Formula & Symmetry & Case & Theory & Remark & Volume [Å³ per atom] & observed \\
\hline
SnS2 & Fd-3m & at 1 GPa & r2SCAN & - & 23.2 & - \\
PtCu$_6$Tl & P-6m2, #187 & - & PET-OMat-S (machine-learned potential) & - & 13.8 & - \\
PdAgCu$_3$ & C2/c, #15 & - & MACE-MPA-0 (machine-learned potential) & - & 13.9 & - \\
Pd$_7$In & I4/mmm, #139 & under 5 GPa & GFN1-xTB (tight binding) & - & 15.3 & - \\
cobalt distannide & I4/mcm, #140 & uniaxially strained by -0.75% along [001] & optB88-vdW & - & 19.0 & unstrained CoSn2 (I4/mcm): volume = 18.42 Å³/atom (diffraction) \\
Fe6GaCd & P4/mmm & - & PBEsol & - & 12.4 & - \\
Rb3KCa2Pb2 & Pm & - & PBEsol & - & 49.4 & - \\
UAuCu$_4$ & F-43m, #216 & - & MACE-MPA-0 (machine-learned potential) & not the ground state & 15.2 & - \\
CoNi$_3$Al$_4$ & Pmmm, #47 & +2% (100) biaxial strain & MEAM (force field) & - & 12.1 & - \\
In$_4$Se$_5$S$_3$ & Cm, #8 & Cm configuration, 44% heteroatomic pairs & MACE-MPA-0+D3(BJ) (machine-learned potential) & - & 24.6 & - \\
Pd3Ni3Ag2AuSn6 & R3 & +1% biaxial strain in the (10-10) plane & HSEsol & - & 17.6 & - \\
V$_4$Mn & I4/m, #87 & - & r2SCAN & - & 12.6 & - \\
Ru$_4$CuAl$_5$ & P4/mmm, #123 & uniaxially strained by -3% along [100] & r2SCAN & - & 13.1 & - \\
CsTaAs2O8 & C2/m & +1% biaxial strain in the (010) plane & PET-MAD-S 1.6 (machine-learned potential) & - & 18.3 & - \\
Ta5Sn2C3 & R-3m & - & PBEsol & - & 14.4 & - \\
HfZr$_6$N$_7$ & R-3m, #166 & under 9 GPa & r2SCAN & - & 11.6 & - \\